First-principles data

| formula | space group | system | method | remark | mean atomic volume [Å³/atom] | observed |
|---|---|---|---|---|---|---|
| thallium indium disulfide-II | R-3m | - | PET-OMAD-S (machine-learned potential) | - | 23.4 | volume = 23.39 Å³/atom (diffraction) |
| cubic dizirconium carbide | Fd-3m | - | rMS-RPBEl | - | 17.5 | - |
| L12 Pt3In | - | - | optB86b-vdW | - | 16.3 | volume = 15.86 Å³/atom (diffraction) |
| H2Sb2ZrO6 | P-3m1 | - | DFT-LDA | doubtful: it relaxed to a cell whose proportions differ from the given one's by over 8% | 13.9 | - |
| trigonal ZnCd3STe3 | P3m1 | - | r²SCAN | - | 31.2 | - |
| LaRh2Cu4 | I4/mmm | - | r2SCAN+SOC | - | 15.2 | - |
| Fe2Al | I4/mcm | - | SOGGA | - | 12.3 | - |
| monoclinic WSSe | Cm | - | r2SCAN+D3(BJ) | - | 19.3 | - |
| tetragonal ScAuAg | I4mm | - | r2SCAN+SOC | - | 18.3 | - |
| Ga4CO4 | I-4 | - | SevenNet-l3i5 (machine-learned potential) | - | 13.5 | - |
| tetragonal ZrAlC2 | P4/mmm | - | SevenNet-0 (machine-learned potential) | - | 12.0 | - |
| ilmenite-type zinc metagermanate | R-3 | +3% equibiaxial strain in (11-20) | PET-OMat-S (machine-learned potential) | - | 10.8 | - |
| β-silicon nitride | - | +0.5% equibiaxial strain in (0001) | DFT-LDA | - | 10.3 | unstrained Si3N4 (P63/m): volume = 10.40 Å³/atom (295 K, diffraction) |
| Zn2Ge2PAs3 | C2 | - | r²SCAN | - | 21.8 | - |
| tetragonal FePd2Cu | P4/mmm | - | r2SCAN+rVV10 | - | 13.3 | - |
| monoclinic In2AlGaP3As | Cm | -0.5% equibiaxial strain in (010) | r²SCAN | - | 23.4 | - |